Calculated properties

Task: estimate the DFT-r2SCAN result for CuNi2Te4 (Fd-3m).
Answer: D$_{calc}$ 7.28 g cm⁻³, energy above the convex hull of competing phases 7 meV per atom, cohesive energy 3.37 eV per atom and DOS at the Fermi level 0.51 per eV per atom

Task: estimate the DFT-r2SCAN result for Mn6Co5Ge (Pmmm).
Answer: formation energy from the elements -0.19 eV per atom

Q: What does DFT-r2SCAN give for orthorhombic V$_{12}$FeSi$_{3}$ (#47)?
A: The D$_{calc}$ is 6.15 g cm⁻³, the energy above the convex hull of competing phases is 3 meV per atom, the cohesive energy is 5.07 eV per atom and the DOS at the Fermi level is 0.91 per eV per atom.

Q: What does a test of r2SCAN+U's magnetic order (no splitting calculated) give for trigonal MgNi$_{2}$F$_{6}$ (#162) (remark: not an altermagnet)?
A: The mean AM spin splitting at the HSE06 level is 0.000 eV.

Q: What does DFT-HSE06 give for orthorhombic SrV$_{2}$O$_{5}$ (#59)?
A: The calculated electronic band gap is 3.34 eV.

Task: estimate the DFT-PBEsol result for L21 Fe$_{2}$VAl (compare: elements).
Answer: V$_{0}$ (PBEsol) 11.21 Å^3/atom and formation energy calculated with the PBEsol functional -0.453 eV per atom

Q: What does DFT-r2SCAN give for orthorhombic MnFeB$_{3}$ (#63)?
A: The magnetic moment is 1.06 μB/atom.

Q: What does DFT-r2SCAN give for the (31-2) surface of TaCo2B2 (C2/m)?
A: The vacuum work function is 4.72 eV.

Task: estimate the r2SCAN+rVV10 result for LiBH3 (C2/m).
Answer: shear modulus μ 22 GPa and Young's modulus E 55 GPa

Q: What does DFT-r2SCAN give for TiSiO4 (F-43m)?
A: The magnetic moment is 0.00 μB/atom.

Q: What does the RPA on the bulk modulus (on r2SCAN's orbitals) give for D022 TiAl$_{3}$?
A: The bulk modulus in the random-phase approximation is 108 GPa.
Measurements on TiAl3 (I4/mmm) find a bulk modulus of 97 GPa (ultrasonic pulse echo).

Task: estimate the DFT-r2SCAN result for Cu7Be (Fm-3m).
Answer: D$_{calc}$ 8.50 g cm⁻³, energy above the convex hull of competing phases 35 meV per atom, cohesive energy 3.88 eV per atom and DOS at the Fermi level 0.32 per eV per atom

Task: estimate the DFT-r2SCAN result for shandite-type Rh$_{3}$Pb$_{2}$Se$_{2}$.
Answer: V/N 20.1 Å^3/atom

Task: estimate the DFT-HSE06 result for cyclodecasulfur (S).
Answer: calculated smallest direct band-gap energy E$_{g}$,dir 3.16 eV

Q: What does DFT-PBEsol give for tetragonal ScNi$_{2}$Ge$_{3}$ (#139)?
A: The magnetic moment is 0.00 μB/atom.

Q: What does DFT-HSE06 give for rhombohedral Ba$_{3}$(AsO$_{4}$)$_{2}$ (#166)?
A: The Young's modulus E from the HSE06 hybrid functional is 84 GPa, the shear modulus μ is 32 GPa, the bulk modulus B is 71.7 GPa and the minimum shear modulus is 22.8 GPa.

Task: estimate the r2SCANh result for triclinic Fe$_{9}$O$_{10}$ (#2).
Answer: r²SCANh bandgap E$_{g}$ 0.99 eV and E$_{g}$,dir − E$_{g}$ (r2SCANh) 0.30 eV

Q: What does DFT-r2SCAN give for a (210) slab of tetragonal Ta$_{4}$NiGa (#124) (ISPIN = 1)?
A: The surface energy per unit area is 2.99 J/m^2.

Task: estimate the DFT-r2SCAN result for triclinic Ni$_{5}$O$_{4}$(AsO$_{4}$)$_{2}$ (#2).
Answer: V/N 10.6 Å^3/atom

Task: estimate the DFT-r2SCAN result for the (100) surface of Fe4Ni (I4/m).
Answer: surface energy per unit area 2.49 J/m^2

Task: estimate the DFT-r2SCAN result for MnP-type WP.
Answer: magnetic moment 0.00 μB/atom

Task: estimate the DFT-r2SCAN result for cubic Ti$_{6}$PtIn (#225) (remark: the magnetic order is undecided).
Answer: maximum local magnetic moment 0.59 Bohr magnetons, μ$_{0M}$ 0.00 T, magnitude of the spin polarization at the Fermi level 0.00 % and E(lowest non-FM order) − E(FM) -11 meV per magnetic atom

Q: What does DFT-r2SCAN give for orthorhombic Al$_{2}$SnO$_{5}$ (#63)?
A: The D$_{calc}$ is 4.79 g cm⁻³, the energy above the convex hull of competing phases is 98 meV per atom and the cohesive energy is 5.75 eV per atom.

Q: What does DFT-r2SCAN give for a (111) slab of cubic DyThNi$_{4}$ (#216) (ISPIN = 1) (remark: perhaps lowered by a distortion)?
A: The surface energy per unit area is 1.19 J/m^2.